Calculated properties

Compound	Space group	System	Method	Remark	Result	observed
orthorhombic MgSnPAs	No. 24	-	GGA-PBEsol	-	effective mass of electrons 0.09 m_e	-
triclinic ordered Hg0.5Zn0.5Se0.375S0.625	No. 1	-	Stillinger-Weber (force field)	-	volume per atom 23.5 Å^3/atom	-
Sr2RuRhSi2	P-4m2	-	PET-MAD-S 1.6 (machine-learned potential)	without LO-TO splitting	highest phonon wavenumber at q = 0 (without LO–TO splitting) 345 cm-1	-
triclinic BaCu2TiTe3Se	No. 1	-	r²SCAN	doubtful	average ε∞ 9.215; n_avg (long-wavelength limit, mean over directions) 3.036	-
RbAgMgCl4	I4mm	-	PET-OMat-S (machine-learned potential)	-	formation energy per atom -1.54 eV atom⁻¹	-
orthorhombic YAlGe	No. 63	-	r²SCAN	-	calculated density 4.627 g/cc; mean distance to the closest neighbouring atom 2.607 Å; unit-cell edge length a 4.191 Å; unit-cell parameter b 11.23 Å; unit cell dimension c 5.751 Å; average nearest-neighbor distance at the 2-coordinate Ge site 2.469 Å	a = 4.05, b = 10.44, c = 5.765 Å (cell quoted from a 1990 structure determination, on the paper's own axes)
cubic AlSb	No. 216	uniaxial strain ε = +1% along [110]	GGA-PBEsol	-	E(ε) − E(0) 0.690 meV atom⁻¹; tension-positive uniaxial stress 0.763 GPa	-
tetragonal ordered Ba0.5Ca0.5InAlTe4	No. 89	(001) plane strained biaxially by -3%	r²SCAN	doubtful	average ε∞ 7.733; n_avg (long-wavelength limit, mean over directions) 2.781	-